[r²SCAN+D3(BJ)-ATM] CdSiS3 [R-3]: volume per atom = 18.8 Å^3/atom
[DFT-LDA] BMg3N3 [P4/mmm], +2% (001) biaxial strain: volume per atom = 10.9 Å^3/atom; vs measured: unstrained BMg3N3 (P63/mmc): volume 12.46 Å³/atom (diffraction)
[SOGGA] CrIn2N3Y6 [C2/m]: volume per atom = 20.0 Å^3/atom
[r²SCAN+rVV10] B3V2 [Cmcm], +3% strain applied along the [100] axis: volume per atom = 8.4 Å^3/atom; vs measured: unstrained B3V2 (Cmcm): volume 8.41 Å³/atom (diffraction)